We ran PBE on neutral Cu at an interstitial site (Cu_{i}) in GaAs (P3m1) (gallium-rich, 36 atoms/cell) (remark: doubtful) and found that its formation energy is 1.57 eV.
We ran r2SCAN on a (100)-oriented Pb3CdTe4 surface (C2/m) (14.6 Å slab) (remark: doubtful: it includes the strain energy of another functional's geometry) and found that its surface formation energy is 0.35 J/m2.
We ran PBEsol on the (111) surface of diamond-cubic Ge (Fd-3m) (9.8 Å film, hydrogen-capped) and found that its theoretical smallest direct gap is 0.449 eV.
When W2MoSi6 (Fmmm) is calculated with MACE-MPA-0 (machine-learned potential), the Voigt–Reuss–Hill shear modulus is 192.5 GPa and the Young's modulus E in the Hill approximation is 472.3 GPa.
We ran r2SCAN on the (100) surface of orthorhombic PdSe2 (Pbca) (15.8 Å film) and found that its work function Φ is 5.03 eV. When PdSe2 (puckered pentagonal layered, Pbca) is measured, the work function is 4.88 eV (film, 20 layers, Kelvin probe force microscopy).
We ran PBE+D3 on neutral Cu at an interstitial site (Cu_{i}) in In5P4As (Cm) (30-atom simulation cell, with respect to the elemental phases) (remark: doubtful: it includes the strain energy of another functional's geometry) and found that its formation energy is 1.86 eV.
When Al4GeO8 (C2/m) is calculated with PBE, the unit-cell edge length a is 11.84 Å, the length of lattice vector b is 2.946 Å, the cell length c is 9.233 Å, the D_calc is 3.858 g cm⁻³, the nearest-neighbor distance averaged over all atoms is 1.813 Å and the cell angle beta (conventional cell) is 124.5 deg. In the lab, Al4GeO8 (phase not stated) shows a density of 3.63 g/cm³.
We ran SevenNet-0 (machine-learned potential) on the (110) surface of SnO2 (I-42d) (10.3 Å film) and found that its surface formation energy is 0.32 J/m2.
When rock-salt ZrC is calculated with r2SCAN, the unit-cell edge length a is 4.713 Å, the D_calc is 6.550 g cm⁻³, the nearest-neighbor distance averaged over all atoms is 2.357 Å and the min. internuclear distance is 2.357 Å. In the lab, ZrC (Fm-3m) shows a = 4.698 Å (B1 (NaCl), MC_x) and a density of 6.7 g/cm³ (theoretical density).
We ran PBEsol on a neutral vacancy on the N sublattice (V_{N}) (next to 2 Ge and 1 Si) in Ge5SiN8 (I-4) (28-site supercell) (remark: doubtful: the moment doesn't fit the electron count, so bands are partly filled on this k-mesh) and found that its total spin magnetic moment of the cell is 0.595 μ_B and its maximum site-projected spin moment is 0.050 μ_B.
When FeAlF5 (Immm) is calculated with PBEsol, the unit-cell edge length a is 3.573 Å, the length of lattice vector b is 6.195 Å, the cell length c is 7.445 Å, the D_calc is 3.583 g cm⁻³, the nearest-neighbor distance averaged over all atoms is 1.822 Å and the min. internuclear distance is 1.787 Å. When FeAlF5 (Immm) is measured, a = 3.557, b = 6.203, c = 7.429 Å (diffraction, on the paper's own axes).
When a N dopant on an O site (N_{O}) (site 1 of 3) in BaSrTa2O6 (P4/mmm) (4.17% N substitution) is calculated with PBE, the density of states within about 0.4 eV of the Fermi energy is 0.239 states/eV per atom.